trigonal Eu₂H₃I (P3̄m1) by DFT-PBEsol -> V/N 17 A^3/atom
orthorhombic Zn₃SSeTe (Imm2), [010] axis strained uniaxially by +3% by PET-MAD-S 1.6 (machine-learned potential) -> V/N 24 A^3/atom
rhombohedral CdPbF₆ (cadmium lead fluoride) (R3̄), under 6 GPa by DFT-PBEsol -> V/N 14 A^3/atom
tungsten, [111] axis strained uniaxially by -2.25% by SCAN+rVV10 -> V/N 15 A^3/atom [observed: unstrained W (Im-3m): volume = 15.85 Å³/atom (298 K, diffraction)]
W3Ir (Pm-3n) by DFT-PBEsol -> V/N 15 A^3/atom
tetragonal CsLiZnS₂ (cesium lithium zinc sulfide) (I4̄m2) by PET-MAD-S 1.6 (machine-learned potential) -> V/N 23 A^3/atom
monoclinic RbKCu₄Cl₄I₂ (Pm) by DFT-PBEsol -> V/N 26 A^3/atom
tetragonal MgYAu₂ intermetallic (P4/mmm) by PET-OMAD-S (machine-learned potential) -> V/N 20 A^3/atom
monoclinic Lu₂W₂C₃ (lutetium tungsten carbide) (C2/m) by DFT-r2SCAN -> V/N 14 A^3/atom
Ni3Tl2Se2 (R-3m) by PET-OMat-S (machine-learned potential) -> V/N 19 A^3/atom
cubic cerium gallate (Pm3̄m) by PBEsol+D3 -> V/N 12 A^3/atom
tetragonal Hg₂SiTe₄ (I4̄2m) by DFT-r2SCAN -> V/N 35 A^3/atom